trigonal HgAlSiSb3 (space group P3m1) by r²SCAN+rVV10 -> formation energy from the elements -0.01 eV per atom
tetragonal Co4Rh5Be3 (space group P4/mmm) by DFT-PBEsol -> formation energy from the elements -0.24 eV per atom
monoclinic Ni3PtSi4 (space group P21/m) by DFT-r2SCAN -> formation energy from the elements -0.53 eV per atom
AlPO4 (space group I-42m) by DFT-r2SCAN -> formation energy from the elements -2.51 eV per atom; vs measured: AlPO4 (phase not stated): formation enthalpy -1733.8 kJ/mol (single crystal, 298 K)
LaScC2 (space group Pbam) by r²SCAN+rVV10 -> formation energy from the elements -0.32 eV per atom
Al2Ti3O5 (space group P-1) by r²SCAN+U -> formation energy from the elements -2.65 eV per atom
triclinic Ca5Au2O8 (space group P-1), no spin by DFT-r2SCAN -> formation energy from the elements -2.19 eV per atom
tetragonal ditantalum silicide (space group I4/mcm), no spin by DFT-r2SCAN -> formation energy from the elements -0.61 eV per atom; vs measured: Ta2Si (tetragonal, I4/mcm): formation enthalpy -126.4 kJ/mol
monoclinic Ca2FeNbO6 (space group P21/c) by DFT-r2SCAN -> formation energy from the elements -2.87 eV per atom
hexagonal zirconium nitride (space group P63/mmc) by DFT-r2SCAN -> formation energy from the elements -1.89 eV per atom; vs measured: ZrN (Fm-3m): formation enthalpy -355.28 kJ/mol, or -1.8411 eV/atom (298 K)
Sc2Si5Sb3 (space group R-3m) by r²SCAN+rVV10 -> formation energy from the elements -0.13 eV per atom
trigonal rhodium dioxide (space group P-3m1) by r²SCAN+rVV10 -> formation energy from the elements -0.77 eV per atom; vs measured: RhO2 (P42/mnm): formation enthalpy -245 kJ/mol (extrapolated from measurements at 850 to 1,050 K, at 298 K, from a solid-state electrochemical cell's emf)
GaTiAsO6 (space group Pc) by r²SCAN+rVV10 -> formation energy from the elements -2.26 eV per atom
FeSc2TaS6 (space group P63/mcm) by r²SCAN+rVV10 -> formation energy from the elements -1.46 eV per atom
YGa3Ge (space group P21/m) by DFT-r2SCAN -> formation energy from the elements -0.39 eV per atom
tetragonal Pd9Pb (space group P4/mmm) by DFT-r2SCAN -> formation energy from the elements -0.11 eV per atom
hexagonal ZrRuP2 (space group P63/mmc) by r²SCAN+rVV10 -> formation energy from the elements -0.84 eV per atom
orthorhombic V3CoNi2Si3 (space group Amm2) by DFT-r2SCAN -> formation energy from the elements -0.58 eV per atom
hexagonal SrCuO (space group P-6m2) by DFT-r2SCAN -> formation energy from the elements -1.62 eV per atom
YMn2Al2C (space group P4/mmm), no spin by DFT-r2SCAN -> formation energy from the elements -0.18 eV per atom
monoclinic NaLaMgWO6 (space group P21) by DFT-r2SCAN -> formation energy from the elements -2.91 eV per atom
Pb3Se2Cl2 (space group C2/m) by r²SCAN+rVV10 -> formation energy from the elements -0.94 eV per atom
trigonal TiCoNi2Sb4 (space group P-3m1) by r²SCAN+rVV10 -> formation energy from the elements -0.28 eV per atom
orthorhombic Cd2Zn5Fe2S10 (space group Pma2) by r²SCAN+rVV10 -> formation energy from the elements -0.77 eV per atom